MnFeCoNi intermetallic (P2/m) was studied in DFT (PBE), where its heat of formation equals 0.10 eV atom⁻¹.
Within PET-OMat-S (machine-learned potential), PtFeNi6 intermetallic (Fm-3m) is found to have a heat of formation of -0.07 eV atom⁻¹.
zinc-blende CdS was studied in DFT (PBEsol), where its heat of formation equals -0.63 eV atom⁻¹. Experimentally, CdS (F-43m) has a formation enthalpy of -148 kJ/mol, or -0.765 eV per atom (give or take 0.022, at 298 K, by oxide melt solution calorimetry).
Within DFT (PBE), ordered Ba0.5Ca0.5HfO3 (Fm-3m) is found to have a heat of formation of -3.31 eV atom⁻¹.
Within DFT (r2SCAN), CoNiSi (Amm2) (remark: doubtful: it includes the strain energy of another functional's geometry) is found to have a heat of formation of -0.35 eV atom⁻¹.
Within SCAN, PbHfSi3O9 (P-6c2) (remark: doubtful: it includes the strain energy of another functional's geometry) is found to have a heat of formation of -3.02 eV atom⁻¹.
AuInS2 (gold indium sulfide) (P3m1) was studied in DFT (PBE), where its heat of formation equals -0.26 eV atom⁻¹.
ordered Sr0.5Ca0.5ZrO3 (P4/mmm) was studied in DFT (PBE), where its heat of formation equals -3.18 eV atom⁻¹.
GeSSe (P3m1) was studied in r²SCAN+D3(BJ), where its heat of formation equals -0.26 eV atom⁻¹.
1T-SnSSe was studied in DFT (LDA), where its heat of formation equals -0.42 eV atom⁻¹.
W2MoS6O3 (Cmmm) was studied in DFT (PBEsol), where its heat of formation equals -0.75 eV atom⁻¹.
TaTiO4 (P21/c) was studied in DFT (PBE), where its heat of formation equals -2.69 eV atom⁻¹.